{"compound": "C10H6Cl2N2S2", "space_group": "P-1", "system": "at 4 GPa", "method": "HSE06+D3", "calculated direct band gap [eV]": 3.182, "hole effective mass (harmonic mean over directions) [m0]": 3.355}
{"compound": "C2H12B2N2", "space_group": "P21/c", "method": "B3PW91", "calculated direct band gap [eV]": 8.217}
{"compound": "ordered Mg0.25Zn0.75S", "space_group": "P-43m", "lab value": "Mg0.25Zn0.75S (alloy, P63mc): band gap = 3.95 eV (film, 300 K, optical transmission)", "method": "evGW@r²SCAN", "calculated direct band gap [eV]": 4.192}
{"compound": "Al4As3Sb", "space_group": "R3m", "system": "+2% uniaxial strain along [0001]", "method": "r2SCAN", "calculated direct band gap [eV]": 1.077}
{"compound": "Sr2CN2Cl2", "space_group": "P-3m1", "method": "HSE06", "calculated direct band gap [eV]": 4.760, "hole effective mass (harmonic mean over directions) [m0]": 3.457}
{"compound": "CuAuSr2P2", "space_group": "P-6m2", "method": "HSE06", "remark": "doubtful", "calculated direct band gap [eV]": 0.314}
{"compound": "RuTiBr6", "space_group": "P-31m", "system": "+1% biaxial strain in the (0001) plane, other dimensions held", "method": "r²SCAN+rVV10", "calculated direct band gap [eV]": 0.877}
{"compound": "SnHgAg2S2Te2", "space_group": "C2", "method": "evGW0@r²SCAN", "calculated direct band gap [eV]": 0.347}